Computed values

Compound, Symmetry, System, Functional, Remark, Result, measured
ordered Ta0.25Nb0.75Bi, "Pmm2, orthorhombic", +1% uniaxial strain along [001], PBE, -, energy difference ΔE with respect to the unstrained lattice 0.508 meV atom⁻¹; applied uniaxial stress (σ > 0 for tension) 0.765 GPa, -
WC-type MoN, -, -, r2SCAN, -, average volume per atom 10.1 A^3/atom, MoN (P63mc): volume 10.01 Å³/atom (diffraction)
TaMoN2, P-6m2, -, RPBE, doubtful: it includes the strain energy of another functional's geometry, formation energy per atom -0.57 eV per atom, -
SnF2, "Fm-3m, cubic", -, PBE, -, average volume per atom 17.1 A^3/atom, SnF2 (P212121): volume 18.11 Å³/atom (diffraction)
BaNiSnTe4, "I-4, tetragonal", -0.75% biaxial strain in the (001) plane, PBE, -, DOS within ~0.2 eV of EF 0.429 states/eV per atom; energy difference ΔE with respect to the unstrained lattice 0.500 meV atom⁻¹; average of the two in-plane principal stresses (tension taken as positive) -0.284 GPa, -
PtAgCuAl, "Pmmm, orthorhombic", "+2% biaxial strain in the (001) plane, other dimensions held", PET-MAD-S 1.6 (machine-learned potential), -, energy difference ΔE with respect to the unstrained lattice 11.67 meV atom⁻¹; average of the two in-plane principal stresses (tension taken as positive) 6.176 GPa, -
Rb2HgF4, I4/mmm, -, PBEsol, -, theoretical Eg 1.83 eV, -
CdZnSn2O6, "R3, rhombohedral", -, PBEsol, -, average volume per atom 12.2 A^3/atom, -
SnGeSi6, P-42m, at 0.5 GPa, PBE0@PBE, -, theoretical lowest direct band-gap energy E_dir 1.247 eV, -
Fe2PtNi2, "Cm, monoclinic", -, MACE-MPA-0 (machine-learned potential), without LO-TO splitting, highest phonon wavenumber at q = 0 (without LO–TO splitting) 231 cm-1, -
Sn3S2Se4, -, "sheet, +1.6% biaxial strain in its plane", PBEsol+SOC, doubtful, EA 5.21 eV, -
BaSrHfPbO6, "F-43m, cubic", -, PW91, doubtful: it includes the strain energy of another functional's geometry, formation energy per atom -2.67 eV per atom, -